Compound	Symmetry	Theory	Result	expt.
perovskite rubidium trifluoromanganate	No. 221	r2SCAN+U and HSE06	electronic permittivity 2.26; ionic permittivity 5.61; refractive index 1.50; birefringence 0.000; reflectance below the gap 0.041; electronic polarisability 5.40 Å³ per formula unit	electronic permittivity = 2.09 (single crystal, infrared reflectivity at room temperature), refractive index = 1.483 (powder, at 589 nm, grain immersion)
AlO6Sc3	No. 36	HSE06	electronic permittivity 3.89; refractive index 1.97; birefringence 0.027; reflectance below the gap 0.107; electronic polarisability 12.7 Å³ per formula unit	-
Cd2MgSSe2	No. 36	r2SCAN and r2SCAN+rVV10	electronic permittivity 5.25; ionic permittivity 3.06; refractive index 2.29; birefringence 0.018; reflectance below the gap 0.154; electronic polarisability 22.1 Å³ per formula unit	-
CoLiN2Sr2	No. 136	r2SCAN and HSE06	electronic permittivity 5.71; ionic permittivity 9.46; refractive index 2.39; birefringence 0.081; reflectance below the gap 0.168; electronic polarisability 15.5 Å³ per formula unit	-
CsNi(CN)2Br	I4/mmm	HSE06	electronic permittivity 3.14; refractive index 1.77; birefringence 0.007; reflectance below the gap 0.078; electronic polarisability 14.6 Å³ per formula unit	-
PaOBr3 (protactinium(V) oxybromide)	No. 12	r2SCAN and r2SCAN+rVV10	electronic permittivity 4.13; ionic permittivity 4.72; refractive index 2.03; birefringence 0.163; reflectance below the gap 0.116; electronic polarisability 17.5 Å³ per formula unit	-
Cs2NaO4V	No. 11	HSE06	electronic permittivity 2.86; refractive index 1.69; birefringence 0.023; reflectance below the gap 0.066; electronic polarisability 14.1 Å³ per formula unit	-
tetragonal thallium monosulfide	No. 140	HSE06	electronic permittivity 8.07; refractive index 2.84; birefringence 0.314; reflectance below the gap 0.230; electronic polarisability 8.65 Å³ per formula unit	-
γ-gallium monoselenide	-	r2SCAN and r2SCAN+rVV10	electronic permittivity 6.86; ionic permittivity 2.10; refractive index 2.62; birefringence 0.331; reflectance below the gap 0.200; electronic polarisability 7.74 Å³ per formula unit	GaSe (phase not stated): electronic permittivity = 6.55, refractive index = 2.75 (single crystal, at 1547 nm), size of the birefringence = 0.35 (at 1000 nm, approximate value)
C18H32MnN2O8P2	P-1	HSE06	electronic permittivity 2.59; refractive index 1.61; birefringence 0.189; reflectance below the gap 0.054; electronic polarisability 46.1 Å³ per formula unit	-
AlMnPtTi	No. 216	r²SCAN	electronic permittivity 28.1; ionic permittivity 16.7; refractive index 5.30; birefringence 0.000; reflectance below the gap 0.466; electronic polarisability 11.7 Å³ per formula unit	-
CsIO3 (caesium iodate)	No. 160	r²SCAN	electronic permittivity 3.19; ionic permittivity 3.21; refractive index 1.78; birefringence 0.115; reflectance below the gap 0.079; electronic polarisability 10.4 Å³ per formula unit	-